Simulation summary

Ta6MoCo5 (Immm)
functional: GGA-PBEsol
remark: not the ground state
magnetization M: 0.6 μB/atom

epsilon-Ag3Sn, shear strain of +4.5% between the [010] and [001] directions
functional: r²SCAN
mean nearest-neighbour distance: 2.912 Å
shortest bond length from Ag to its first coordination sphere: 2.899 Å
longest Ag–X distance (X = first-shell neighbor): 3.121 Å

delta-CMo
functional: DFT-LDA
atomic volume: 10 Å3/atom

HfFe2Al (Fm-3m)
functional: PET-OMat-S (machine-learned potential)
atomic volume: 14 Å3/atom

trigonal Hf2Se3Te3Ti (P3m1, no. 156)
functional: HSE06+D3(BJ)
remark: doubtful: the average over energy may be far from the value at the Fermi level itself, and can even change the other way
density of states within about 0.2 eV of the Fermi energy: 0.153 states/eV per atom

tetragonal HgMn6Te7 (mercury manganese telluride) (I-4m2, no. 119), using the HgZn6Te7 cell parameters
functional: r²SCAN
largest single-site spin moment (m_max): 4.434 μ_B

MgV2O4 (Cmcm), spins alternating (010) planes
functional: HSE
remark: doubtful
computed lowest direct bandgap: 2.199 eV

AlB2N2P (P3m1), at 4 GPa
functional: HSE
computed lowest direct bandgap: 1.938 eV

Zn2Hg2SSe3 (P3m1), +2.4% biaxial strain in the (0001) plane, other dimensions held
functional: GGA-PBEsol
E_strained − E_unstrained: 9.811 meV per atom
average in-plane stress (tensile positive): 2.793 GPa

monoclinic C8H18N2Te4 (C2/m, no. 12)
functional: TASK
CBM effective mass: 1.42 m_e

tetragonal As2In3KSe2 (P-4m2, no. 115)
functional: PBEsol+D3(BJ)
remark: doubtful: the gap is so narrow that the bands may be inverted
CBM effective mass: 0.06 m_e

rhombohedral ordered Sn0.25Ge0.75S (R-3m, no. 166)
functional: GGA-PBEsol
ΔEf: -0.3 eV atom⁻¹

hexagonal intermetallic BaRh2Sn (P63/mmc, no. 194)
functional: PBEsol+DMFT
maximum long-time d-shell magnetic moment in the paramagnetic phase: 0.074 μ_B
max. instantaneous d moment: 1.103 μ_B
quasiparticle mass enhancement factor m*/mb: 1.155

gamma-TeO2 (P212121)
functional: HSE
lattice constant b: 4.937 Å
cell length c: 8.904 Å
D_calc: 5.374 g cm⁻³
mean nearest-neighbour distance: 1.862 Å
shortest bond length from Te to its first coordination sphere: 1.849 Å
longest Te–X distance (X = first-shell neighbor): 2.149 Å
expt.: a = 4.351, b = 4.898, c = 8.576 Å (diffraction, on the paper's own axes); TeO2 (paratellurite, P41212): density = 5.99 g/cm³ (298 K)

Ni2VTaO6 (R3)
functional: OFR2
remark: doubtful: it includes the strain energy of another functional's geometry
ΔEf: -2.0 eV atom⁻¹

MoPt2 (Immm)
functional: r2SCAN+SOC
computed Eg: 0.0 eV